We ran ωB97X on Cs<sub>2</sub>H<sub>2</sub>FI<sub>3</sub> in No. 42 and found that its calculated minimum direct band gap is 8.152 eV. When In<sub>3</sub>GaAlN<sub>5</sub> in No. 160 is calculated with HSE06, the calculated minimum direct band gap is 1.284 eV. When LuNbSi in P4/nmm (on the lattice of YNbSi) is calculated with r²SCAN, the lowest optical phonon frequency at Γ (imaginary shown as negative) is 87.24 cm-1. We ran PET-OMat-S (machine-learned potential) on RbNaLiP in R3m and found that its lowest optical phonon frequency at Γ (imaginary shown as negative) is 66.67 cm-1. When MoN in No. 194 (+2.4% biaxial strain parallel to (10-10)) is calculated with r²SCAN (remark: without LO-TO splitting), the maximum zone-center phonon frequency (no LO-TO splitting) is 561 cm-1. When HfPt in Pmma is calculated with LDA, the calculated energy band gap is 0.0 eV. We ran vdW-DF-cx on PtNiCuRu in Pmmm and found that its electronic DOS in a window of about ±0.4 eV centered on the Fermi energy is 1.527 states/eV per atom. When KFePb2O6 in R3 is calculated with LDA (remark: not the ground state; doubtful: it relaxed to a cell whose proportions differ from the given one's by over 8%), the formation energy is -1.5 eV per atom. When IrPdCuGa in No. 216 is calculated with HSE06, the electronic DOS in a window of about ±0.2 eV centered on the Fermi energy is 0.246 states/eV per atom, the Fermi velocity averaged over the Fermi surface is 7.755 10⁵ m/s, the modulus of rigidity (Hill average) is 75.95 GPa, the Young's modulus E in the Hill approximation is 203.0 GPa, the elastic stiffness c11 is 268.7 GPa and the elastic stiffness c12 is 176.2 GPa. We ran MVS on Sn<sub>3</sub>Ge<sub>5</sub> in No. 115 (-0.75% biaxial strain parallel to (110)) and found that its calculated minimum direct band gap is 0.668 eV. When SrPtZnAl2 in I4mm is calculated with r2SCAN-L, the volume is 20 Å^3/atom. When CdPbF<sub>6</sub> in No. 148 is calculated with HSE06 (remark: doubtful: it relaxed to a cell whose proportions differ from the given one's by over 8%), the volume is 18 Å^3/atom. We ran r²SCAN on K<sub>2</sub>ZnSnBi<sub>2</sub> in No. 156 (remark: doubtful: the cell is unstable against strain in DFT) and found that its elastic stiffness c11 is 47.67 GPa, its elastic stiffness c12 is 18.68 GPa, its elastic stiffness c13 is 7.94 GPa, its elastic stiffness c33 is 30.41 GPa and its elastic stiffness c44 is -19.83 GPa. When SrCO<sub>3</sub> in No. 160 is calculated with r2SCAN+D3(BJ)-ATM, the reciprocal of the direction-averaged inverse hole effective mass is 1.852 m_0. When Cd<sub>4</sub>HgS<sub>5</sub> in No. 82 is calculated with r²SCAN, the volume is 26 Å^3/atom. We ran HSE06 on MgZn<sub>3</sub>O<sub>4</sub> in No. 121 and found that its calculated energy band gap is 3.1 eV. Experimentally, MgZn3O4 (alloy, P63mc) has a band gap of 3.83 eV (film, optical absorption).